First-principles data

Formula	Space group	System	experiment	Functional	Remark	Result
barium monogermanide	P63/mmc	initial structure: wurtzite	-	PET-OMAD-S (machine-learned potential)	-	E_f 0.21 eV/atom
Cu2Ag2OS	Cmm2	[100] axis strained uniaxially by -3%	-	DFT-PBE	-	volume per atom 19.0 Å³ per atom
Li2SbNbO6	R-3	-	-	MACE-MPA-0 (machine-learned potential)	-	volume per atom 11.0 Å³ per atom
ordered In0.5Al0.5N	P3m1	-	In0.5Al0.5N (alloy, wurtzite, P63mc): optical gap = 2.56 eV (film, sputtered on sapphire, degenerate n-type 10^20-10^21 cm-3, Burstein-Moss shifted)	DFT-r2SCAN	-	calculated lowest direct band-gap energy E_dir 1.381 eV
L12 Pd3Sn	Pm-3m	+1% uniaxial strain along [111]	-	rev-vdW-DF2	-	frequency of the lowest Γ-point optical mode (negative values denote imaginary frequencies) 103.2 cm-1
Co9Mg5As7	P-6	-	-	DFT-PBEsol	-	density ρ 6.826 g/cm^3; mean nearest-neighbour (NN) spacing 2.380 Å; lattice constant a 9.453 Å; c lattice constant 3.698 Å; mean As-site bond distance (CN = 9) 2.515 Å
MnFe2Co2	Imm2	-2% uniaxial strain along [100]	-	DFT-PBEsol	doubtful	mean density of states in a window of roughly ±0.2 eV centred on E_F 1.550 states/eV per atom; spin polarisation in the vicinity of the Fermi level 2.91 %; largest single-site spin moment (m_max) 1.393 μB; strain energy 3.501 meV atom⁻¹; stress along the uniaxial loading direction (positive for tension) -6.401 GPa
MgKSb	P4/nmm	-	-	DFT-PBE	-	calculated bandgap energy 1.34 eV
ordered Sc0.25Ga0.25Al0.5N	Pm	-	-	DFT-PBE	-	CBM effective mass 0.27 m0
D022 Pd3Nb	I4/mmm	(100) biaxial strain, ε = -0.8%	unstrained Pd3Nb (I4/mmm): volume = 15.01 Å³/atom (diffraction)	PET-OMat-S (machine-learned potential)	-	volume per atom 15.6 Å³ per atom
SnPtSe4	P2/m	-0.5% biaxial strain in the (100) plane	-	rev-vdW-DF2	-	volume per atom 23.3 Å³ per atom
SiSn	Pmma	-	-	WC	-	volume per atom 27.1 Å³ per atom
CoNaKF5	C2/m	-	-	PBE+U	-	volume per atom 14.4 Å³ per atom
tungsten diselenide	-	2D slab	-	PBE0@PBE	-	E_vac − E_CBM 2.79 eV
NbTaCN	P-6	(11-20) biaxial strain, ε = +1.5%	-	MACE-MPA-0 (machine-learned potential)	-	strain energy 5.861 meV atom⁻¹; direction-averaged in-plane stress σ_ip (positive for tension) 5.219 GPa
NbZrPb2O6	P4/mmm	-	-	DFT-PBEsol	doubtful: it includes the strain energy of another functional's geometry	E_f -2.42 eV/atom